DFT results

Sc₄GaC₂Pb (P6̄m2) by r2SCAN => formation energy -0.74 eV per atom
LaRu₂AsP (I4mm) by PBEsol => lowest optical phonon at the zone centre (negative if imaginary) 100.3 cm⁻¹
GdAgO₂ (R3̄m) by SevenNet-l3i5 (machine-learned potential) => volume 17.7 Å³ per atom
beta-PbO (Pbcm), +1.6% uniaxial strain along [001] by PET-OMAD-S+D3(BJ) (machine-learned potential) => volume 17.7 Å³ per atom [experiment: unstrained PbO (Pbcm): volume 19.22 Å³/atom (diffraction)]
Ba₃HfTi₂O₉ (Amm2), -1.5% biaxial strain parallel to (010) by PBEsol => hole mass (harmonic mean over directions) 1.247 m_e, energy relative to the unstrained cell 6.780 meV/atom, mean in-plane stress, positive in tension -5.289 GPa
Ag3AuS2 (R32) by PBEsol => mean electron effective mass 0.41 electron masses
Zn₂SnSiSb₄ (I4̄) by PET-OMAD-S (machine-learned potential) => elastic constant C44 33.90 GPa, Poisson's ratio (Hill average) 0.286, longitudinal speed of sound in a polycrystal 3.933 km/s, transverse speed of sound in a polycrystal 2.153 km/s, elastic Debye temperature 232.7 K
Cs2MnF6 (P-3m1), -2% biaxial strain in the (0001) plane by B1WC => net magnetic moment 0.33 μB per atom
AgSc4AlSe8 (P-42m) by r2SCAN => elastic Debye temperature 159.4 K
TiSOCl₆ (P1̄), -3% biaxial strain parallel to (001) by PET-OMAD-S+D3(BJ) (machine-learned potential) => volume 21.9 Å³ per atom
argon (Fm3̄m), at 4.5 GPa by HSE06+D3 => mean electron effective mass 0.48 electron masses [experiment: Ar (solid, Fm-3m) at ambient pressure: electron mass 0.5 m_e (from Wannier series of Xe impurity, impurity exciton spectra)]
CrB-type vanadium monoboride, -2.25% strain along the [100] axis, no transverse cell relaxation by r2SCAN => density of states within about 0.2 eV of the Fermi level 0.283 states/eV per atom, mean Fermi velocity 4.333 10⁵ m/s, energy relative to the unstrained cell 8.006 meV/atom, uniaxial stress, positive in tension -12.81 GPa
ordered In₀.₅Al₀.₅Cl₃ (C2), under uniaxial strain of +1.5% in the [100] direction by PBEsol+D3(BJ) => volume 23.2 Å³ per atom
ordered HgS₀.₂₅Te₀.₇₅ (R3m) by Stillinger-Weber (force field) => volume 31.3 Å³ per atom
Al₇P₄Sb₃ (R3) by PET-OMat-S (machine-learned potential) => formation energy -0.39 eV per atom
SrCaIrPtSn₄ (Amm2) by optB88-vdW => density of states within about 0.2 eV of the Fermi level 0.403 states/eV per atom
Ti₂AlC (R3m), lattice fixed to that of Ti₂GaC by HSE06 => density of states within about 0.2 eV of the Fermi level 0.233 states/eV per atom, mean Fermi velocity 5.721 10⁵ m/s
Ti₆GaSi (P6̄m2) by r2SCAN => density of states within about 0.2 eV of the Fermi level 0.630 states/eV per atom
Ti3InN (Pm-3m), -1.2% biaxial strain in the (111) plane by mBEEF => energy relative to the unstrained cell 0.943 meV/atom, mean in-plane stress, positive in tension -0.806 GPa
AgTeS2 (Pmn21), at 1 GPa by r2SCAN+D3(BJ)-ATM => density of states within about 0.2 eV of the Fermi level 0.202 states/eV per atom
Ni₂CoAl₅ (Imm2) by PBEsol => volume 12.6 Å³ per atom
Hg₄ZnSe₄Te (Imm2), +2% biaxial strain parallel to (001) by PBEsol => energy relative to the unstrained cell 2.979 meV/atom, mean in-plane stress, positive in tension 0.836 GPa
Pt3Ni4 (C2/m) by mBEEF (remark: doubtful: it includes the strain energy of another functional's geometry) => formation energy -0.13 eV per atom
Nb2MoPt (P4/mmm) by LDA => density of states within about 0.2 eV of the Fermi level 0.885 states/eV per atom, mean Fermi velocity 3.984 10⁵ m/s